With PET-OMat-S+D3(BJ) (machine-learned potential), we obtain for COSe (space group R3m) an average volume per atom of 23.6 A^3/atom.
Calculations on Sr3PBr3 (space group Pm-3m) with BLYP yield a calculated bandgap energy of 1.54 eV.
Calculations on LiAlSi (space group F-43m) with PET-OMAD-S (machine-learned potential) yield an average volume per atom of 17.1 A^3/atom. Experiment gives LiAlSi (F-43m) a volume of 17.38 Å³/atom (diffraction).
With DFT-LDA, we obtain for PdIn (space group Pm-3m) (-1.6% uniaxial strain along [110]) a near-Fermi-level density of states (DOS, window half-width ≈ 0.2 eV) of 0.342 states/eV per atom, a mean Fermi speed of 10.15 10⁵ m/s, an E(ε) − E(0) of 1.010 meV per atom and a uniaxial tensile stress (negative in compression) of -1.583 GPa.
With HSE, we obtain for monoclinic zinc tungstate (+1% [010] uniaxial strain) (remark: without LO-TO splitting) a highest optical phonon frequency at Γ of 926 cm^-1. When unstrained ZnWO4 (wolframite, P2/c) is measured, the highest zone-centre phonon is 906.9 cm⁻¹ (highest Raman-active mode (Ag); infrared modes not listed, Raman spectroscopy).
Calculations on NiAgIn4 (space group P4/mmm) (3 GPa) with r²SCAN yield a (V − V_0)/V_0 of -3.640 %.
Calculations on δ-tungsten carbide (+2.4% [0001] uniaxial strain) with SevenNet-0 (machine-learned potential) yield an E(ε) − E(0) of 11.97 meV per atom and a uniaxial tensile stress (negative in compression) of 15.51 GPa.
With MS2, we obtain for ScRhTe (space group F-43m) an average volume per atom of 20.3 A^3/atom.
Calculations on fluorite-type nickel disilicide with GGA-PBEsol yield an average volume per atom of 13.1 A^3/atom. Experimentally, it has a volume of 13.17 Å³/atom (diffraction).
Calculations on Cs2BaMgI2Br4 (space group I4/mmm) with DD-r2SCANH yield a calculated bandgap energy of 6.49 eV.
Calculations on Li3Tl2Br5 (space group C2/m) with r²SCAN yield a calculated bandgap energy of 3.56 eV.
With GFN1-xTB (tight binding), we obtain for GeSi2 (space group I-4m2) (under uniaxial strain of +2.4% in the [001] direction, other dimensions fixed) an E(ε) − E(0) of 4.750 meV per atom and a uniaxial tensile stress (negative in compression) of 2.732 GPa.
Calculations on BaGa2Te4 (space group P4/nbm) (same cell size and shape as BaIn2Te4) with HSE yield a calculated direct band gap of 1.398 eV.
Calculations on tetragonal scheelite BVO with RS-DDH yield a calculated bandgap energy of 3.36 eV.
Calculations on RbSrMgIn (space group F-43m) (same cell size and shape as BaSrMgIn) with r2SCAN+rVV10 yield a near-Fermi-level density of states (DOS, window half-width ≈ 0.2 eV) of 0.889 states/eV per atom and a mean Fermi speed of 4.299 10⁵ m/s.
With Stillinger-Weber (force field), we obtain for hexagonal zinc telluride (space group P6_3mc) (ε_biax = +2.4% in the (10-10) plane, all other strains zero) an E(ε) − E(0) of 11.91 meV per atom and an average in-plane stress (σ_xx + σ_yy)/2 (tensile > 0) of 2.755 GPa.
Calculations on Fe2CoIr6 (space group P-31m) with SevenNet-l3i5 (machine-learned potential) yield an average volume per atom of 13.5 A^3/atom.
With DFT-LDA, we obtain for BaCu2P4 (space group I4/mmm) a near-Fermi-level density of states (DOS, window half-width ≈ 0.2 eV) of 0.343 states/eV per atom.
Calculations on ordered Zn0.5Cd0.25Hg0.25S0.75Se0.25 (space group Amm2) (+0.75% (100) biaxial strain) with PET-OMat-S (machine-learned potential) (remark: without LO-TO splitting) yield a highest optical phonon frequency at Γ of 279 cm^-1.
Calculations on Pb2CdS2Se (space group P1) with MS1 yield an average volume per atom of 27.4 A^3/atom.
Calculations on ZrRuAl2 (space group F-43m) with SCAN+rVV10 yield an effective mass of electrons of 0.28 m0.
Calculations on Cu3AsSe3S (space group R3m) with r2SCAN-L yield a near-Fermi-level density of states (DOS, window half-width ≈ 0.4 eV) of 0.507 states/eV per atom and an excess enthalpy over a mechanical mixture of P-43m Cu3AsS4 and P-43m Cu3AsSe4 of 3.454 meV per atom.
With r2SCAN+D3(BJ), we obtain for ZrTaSeTe3 (space group P3m1) (+1% biaxial strain in the (0001) plane, other dimensions held) a near-Fermi-level density of states (DOS, window half-width ≈ 0.2 eV) of 0.475 states/eV per atom, an E(ε) − E(0) of 2.021 meV per atom and an average in-plane stress (σ_xx + σ_yy)/2 (tensile > 0) of 1.110 GPa.
With GFN1-xTB (tight binding), we obtain for 3R-niobium diselenide (-0.5% [11-20] uniaxial strain) (remark: doubtful: it relaxed to a cell whose proportions differ from the given one's by over 8%) an average volume per atom of 17.6 A^3/atom. Experiment gives unstrained NbSe2 (R3m) a volume of 21.62 Å³/atom (diffraction).